[PBE+D3] zircon TbVO4 (remark: 4f levels left out): calculated band gap E_g = 2.93 eV
[PET-OMAD, Reuss's bound at 300 K, on a structure that the potential relaxed and DFT didn't] perovskite KZnF3 (space group Pm-3m): K_0 = 73 GPa [expt.: bulk modulus = 79.97 GPa (cubic perovskite, 295 K, adiabatic, from single-crystal elastic constants, ultrasonic pulse)]
[PBE0] mullite-type Bi2Ga4O9: calculated E_g (direct) = 5.10 eV [expt.: band gap = 2.75 eV (powder)]
[hybrid DFT (HSE06)] tetragonal CsO2: calculated E_g (direct) = 2.05 eV
[HSE06+D3] filled skutterudite CaFe4Sb12: ΔH_f = -0.12 eV atom⁻¹
[vdW-DF-cx] pyrite-type PtSb2 (space group Pa-3): cell volume per atom = 22.7 Å³ per atom [expt.: volume = 22.28 Å³/atom (diffraction)]
[r2SCANh] MoOCl2 (space group C2/m) (remark: in its own antiferromagnetic order): magnetic moment per atom = 0.00 Bohr magnetons per atom
[MS2] bismoclite (BiOCl): ΔH_f = -1.31 eV atom⁻¹ [expt.: formation enthalpy = -87.7 kcal/mol (298 K)]